DFT results

SrCd4O5 (I4/m) by HSE06 hybrid DFT → computed bandgap 1.64 eV
lutetium gallium oxide (Lu3GaO6) (Cmc2_1) by r2SCAN meta-GGA → computed bandgap 3.95 eV
Tl2SnGeI6 (R3) by HSE06 hybrid DFT → computed bandgap 1.37 eV
β-Cu2HgI4 by HSE06 hybrid DFT → computed bandgap 1.79 eV [lab value: Cu2HgI4 (I-42m): band gap = 1.96 eV (film, optical measurement)]
TiZnAl2 (I-4m2) by r2SCAN meta-GGA → computed bandgap 0.00 eV
CsAg3S2 (C2/m) by HSE06 hybrid DFT → computed bandgap 1.32 eV
KWO2N (Pma2) by HSE06 hybrid DFT → computed bandgap 0.00 eV
scandium technetium carbide (ScTc3C) (Pm-3m) by r2SCAN meta-GGA → computed bandgap 0.00 eV